Calculated properties

Calculations on cinnabar-phase cadmium telluride (+0.5% [1-100] uniaxial strain) with Stillinger-Weber (force field) yield a strain energy Es of 0.058 meV/atom and a uniaxial stress (+ tensile, − compressive) of 0.117 GPa.

With PET-OMAD-S (machine-learned potential), we obtain for Ag2CdSiS2Se2 in Fmm2 a Hill shear modulus of 14.87 GPa, a VRH-averaged elastic modulus E of 41.23 GPa, a Voigt-Reuss-Hill Poisson ratio ν_VRH of 0.387, a vL (polycrystal) of 3.940 km/s, an aggregate shear-wave velocity VS of 1.695 km/s and a Debye characteristic temperature from elastic data of 199.9 K.

Calculations on Mg6ZnO7 in Immm with r2SCAN yield a directional harmonic mean hole mass ⟨1/mh*⟩⁻¹ of 2.169 m_0.

Calculations on IrRhAl4 in C2/m with MS0 yield a V/N of 14 Å3/atom.

With PET-MAD-S 1.6 (machine-learned potential), we obtain for RaPdF6 in R-3m a bulk modulus B0 of 56 GPa.

With MACE-MPA-0+D3(BJ) (machine-learned potential), we obtain for K2TlInO4 in P2/m (remark: without LO-TO splitting) a top zone-centre optical mode of 449 cm-1.

With PBEsol, we obtain for Ag3IrAu2 in P4/mmm a bulk modulus B0 of 169 GPa.

With HISS, we obtain for Pb2SeTe in P4/nmm (+0.8% biaxial strain in the (001) plane) a calculated Eg of 0.9 eV. Experiment gives unstrained PbSe0.5Te0.5 (alloy, Fm-3m) a band gap of 0.3 eV (300 K, optical gap).

With r2SCAN, we obtain for LaSc2In2N5 in Imm2 a V/N of 13 Å3/atom.

With PBEsol, we obtain for BaMn2Sn2 in I4/mmm (sheared by +0.75% between the [100] and [001] axes) a calculated Eg of 0.0 eV.

Calculations on LiZn2GaS4 in I-42m with SOGGA yield a conduction-band effective mass of 0.22 m_0.

With r2SCAN, we obtain for scheelite-type zirconium germanate (+0.8% isotropic strain within the (100) plane) a V/N of 11 Å3/atom. When unstrained ZrGeO4 (I41/a) is measured, the volume is 10.41 Å³/atom (diffraction).

Calculations on RaS2 in C2/c with HSE06 yield a smallest first-neighbour distance of sulfur of 2.107 Å and a longest S bond length in the first coordination shell of 2.107 Å.

With r2SCAN, we obtain for Ba2Y2LiAg3 in I4mm (-1.5% [001] uniaxial strain) a mean transverse normal strain of 0.447 %.

Calculations on Hf2WIn in P4/mmm with PET-OMat-S (machine-learned potential) yield an enthalpy of formation of -0.1 eV atom⁻¹.

With r2SCAN, we obtain for red lead (Pb3O4) in Pbam a V/N of 17 Å3/atom. Experiment gives Pb3O4 (P42/mbc) a volume of 18.20 Å³/atom (293 K, diffraction).